We ran LDA on tetragonal BaNbO6PbZr in #99 and found that its cell volume per atom is 13.7 Å³ per atom.

We ran PBEsol on orthorhombic O3RuSr in #74 and found that its cell volume per atom is 11.9 Å³ per atom. In the lab, O3RuSr (Pnma) shows a volume of 12.08 Å³/atom (diffraction).

We ran PBE+D3 on cubic CsI3Sr in #221 and found that its cell volume per atom is 51.7 Å³ per atom.

When GaN in P-6m2 is calculated with GFN1-xTB (tight binding), the cell volume per atom is 11.7 Å³ per atom. As measured, GaN (P63mc) has a volume of 11.52 Å³/atom (diffraction).

When cubic IrMoSi in #216 is calculated with LDA, the cell volume per atom is 16.0 Å³ per atom.

When CdZn3S2Se2 in P3m1 (-3.6% biaxial strain in the (0001) plane) is calculated with Stillinger-Weber (force field), the cell volume per atom is 21.4 Å³ per atom.

When orthorhombic Ge2Si2TaTi3 in #47 (ε_biax = -1.5% in the (100) plane) is calculated with MACE-MPA-0 (machine-learned potential), the cell volume per atom is 15.6 Å³ per atom.

We ran PBEsol on orthorhombic Ge2O4Sn in #55 and found that its cell volume per atom is 14.4 Å³ per atom.